Calculations on trigonal Be₂Hg₄Se₅Te [P3m1] with SG4 yield a volume of 25 Å3/atom.
With HSE06 hybrid DFT, we obtain for trigonal CaAg₂Te₂ [P-3m1] a volume of 28 Å3/atom.
With DFT (PBEsol), we obtain for PbCd5S6 [R3] a volume of 26 Å3/atom.
With PET-OMAD-S (machine-learned potential), we obtain for triclinic AgSnF₆ [P-1] a volume of 15 Å3/atom. In the lab, it shows a volume of 14.73 Å³/atom (diffraction).
Calculations on AlB2-type zirconium diboride with DFT-LDA yield a volume of 10 Å3/atom. In the lab, ZrB2 (P6/mmm) shows a volume of 10.18 Å³/atom (diffraction).
Calculations on tetragonal Th₂N₂BrCl [P4mm] with DFT (PBEsol) yield a volume of 20 Å3/atom.
With r2SCAN meta-GGA, we obtain for Na2Ga2OSe3 [C2] (-0.5% uniaxial strain along [010]) a volume of 22 Å3/atom.
Calculations on tetragonal TmBi₂O₄Br [P4/mmm] with MACE-MPA-0 (machine-learned potential) yield a volume of 18 Å3/atom. In the lab, it shows a volume of 16.95 Å³/atom (diffraction).